Computed values

Crystal; Space group; Case; Method; Remark; Result; observed
tetragonal ZrSnSi2O8; I-4; -3% (001) biaxial strain; DFT (PBEsol); -; "median photon energy of the optical transitions 9.684 eV; energy difference ΔE with respect to the unstrained lattice 26.91 meV atom⁻¹; average in-plane stress (tensile positive) -14.63 GPa"; -
TaNi7; P-6m2; -; LDA (VWN); doubtful: the average over energy may be far from the value at the Fermi level itself, and can even change the other way; density of states N(E) averaged over approximately EF ± 0.2 eV 1.380 states/eV per atom; -
tetragonal CaZrN2; I-42d; -; PET-MAD-S 1.6 (machine-learned potential); doubtful: the cell is unstable against strain in DFT; "second-order elastic constant C44 62.17 GPa; Poisson's ratio (Hill) 0.349; longitudinal sound velocity vl (polycrystalline) 5.075 km/s; polycrystalline shear wave velocity 2.441 km/s; θD^el 319.7 K"; -
monoclinic CsHTe; P21/m; at a pressure of 0.5 GPa; HSE06 hybrid DFT; -; calculated energy gap 2.82 eV; -
HfO2; P42/nmc; -; HSE06 hybrid DFT; -; "cell length a 3.556 Å; cell length c 5.152 Å; density 10.73 g cm⁻³"; HfO2 (phase not stated): density = 10.2 g/cm³
tetragonal BiAsO4; I41/amd; -; AM05; doubtful; directional harmonic mean hole mass ⟨1/mh*⟩⁻¹ 0.804 m_e; -
rhombohedral Li7NbO6; R3; -1% (11-20) biaxial strain; DFT-LDA; doubtful: the differences between the cells may be largely numerical noise or rounding; me* 2.41 m_e; -
hexagonal SrAu5; P6/mmm; -; DFT (PBEsol); -; "density 14.35 g cm⁻³; mean nearest-neighbour distance 2.871 Å; cell length a 5.595 Å; cell length c 4.578 Å; mean distance between the strontium site and the 18 closest atoms 3.486 Å"; a = 5.627, c = 4.616 Å (diffraction)